Simulation summary

With HSE06, we obtain for Mg2MoInO6 in R3 (+2% biaxial strain in the (0001) plane, other dimensions held) a total magnetic moment per atom of 0.10 Bohr magnetons per atom.

Calculations on C8H18N4O6 in P2_1/c, #14 (at 2 GPa) with rVV10 (remark: doubtful) yield a hole effective mass mh* harmonically averaged over directions of 6.409 m0.

With r²SCAN, we obtain for Al7P4Sb3 in R3, #146 (-3% biaxial strain in the (11-20) plane) a hole effective mass mh* harmonically averaged over directions of 0.397 m0, an energy relative to the unstrained structure of 20.90 meV/atom and a mean in-plane stress (negative in compression) of -4.761 GPa.

Calculations on lanthanum tantalate in I4_1/a, #88 (at 20 GPa) with HSE12s yield a theoretical minimum direct band gap of 6.464 eV.

In the lab, Ga2S3 (Cc) at ambient pressure shows a volume of 21.34 Å³/atom (294 K, diffraction). Calculations on gallium sesquisulfide in R-3m, #166 (at 6 GPa) with rVV10 yield a mean atomic volume of 17.7 Å3/atom.

Calculations on Al4SrBaS8 in C222, #21 with PBEsol yield a mean atomic volume of 24.0 Å3/atom.

With AM05, we obtain for AgCo2Hf2 in P4/mbm, #127 a density of states within about 0.2 eV of the Fermi energy of 0.852 states/eV per atom.

Calculations on SnCa6SiO2 in P4/mmm, #123 (+1.2% biaxial strain in the (110) plane) with r²SCAN (remark: doubtful: the gap is so narrow that the bands may be crossed or inverted) yield a theoretical minimum direct band gap of 0.071 eV.

Calculations on Zn6NAsBi2 in Fm-3m, #225 with r²SCAN yield a mass per unit volume of 7.886 g/cm³, an average distance from each atom to its closest neighbor of 2.332 Å, a lattice parameter along the a axis of 9.115 Å and an average distance from the Zn site to the atoms in its nearest-neighbour shell of 2.051 Å.

Calculations on SnPt2MoSe8 in P2/m with vdW-DF3-opt2 yield a density of states within about 0.4 eV of the Fermi energy of 0.401 states/eV per atom.

Calculations on Cu3Pd2 in I4/mmm, #139 with BEEF-vdW yield a ΔHf of -0.12 eV/atom.

With HSE06, we obtain for Nb2CoZn in P4/mmm a density of states within about 0.2 eV of the Fermi energy of 0.679 states/eV per atom, a mean Fermi velocity ⟨vF⟩ of 4.622 10⁵ m/s, a Voigt–Reuss–Hill shear modulus of 56.22 GPa, a Young's modulus E in the Hill approximation of 151.9 GPa, a single-crystal elastic constant C11 of 296.7 GPa and a single-crystal elastic constant C12 of 128.4 GPa.

Calculations on CuLiK4AsSb in Cm, #8 with r²SCAN yield a mean atomic volume of 31.4 Å3/atom.

Calculations on Pb2W2S5Se3 in P3m1, #156 with optB88-vdW yield a density of states within about 0.4 eV of the Fermi energy of 0.458 states/eV per atom.

Calculations on In4AgCuAu2Te8 in Amm2, #38 (+1% biaxial strain in the (001) plane) with N12 yield a mean atomic volume of 32.6 Å3/atom.

With r²SCAN, we obtain for In2GeS in Pmn21 a ΔHf of -0.30 eV/atom.

Calculations on UNa2S3 in C2/m, #12 with MACE-MPA-0+D3(BJ) (machine-learned potential) yield a min. optical phonon freq. at Γ (imag. as negative) of 72.62 cm^-1.

With PET-OMat-S (machine-learned potential), we obtain for Mg2Pb2SSe3 in P4mm, #99 (+1.5% biaxial strain in the (110) plane) a mean atomic volume of 25.9 Å3/atom.

With PET-OMAD-S (machine-learned potential), we obtain for Sc4AsTeSe3 in P-1 (P-1 order with 44% unlike pairs) a ΔHf of -1.51 eV/atom.

Calculations on BeCdPb2Te4 in P3m1, #156 with LDA yield a hole effective mass mh* harmonically averaged over directions of 0.527 m0.

With HSE06, we obtain for Sr3WO6 in C2/m a ΔHf of -2.78 eV/atom.

With WC, we obtain for LuBaTe2F in P4/mmm, #123 a theoretical band-gap energy of 0.83 eV.

Calculations on ScCs2Br5 in P4/mmm, #123 with MS0 (remark: doubtful) yield a hole effective mass mh* harmonically averaged over directions of 1.445 m0.

With r²SCAN, we obtain for AgLiK2Br2Cl2 in Pmm2, #25 a hole effective mass mh* harmonically averaged over directions of 1.132 m0 and an optical transition energy (median) of 9.434 eV.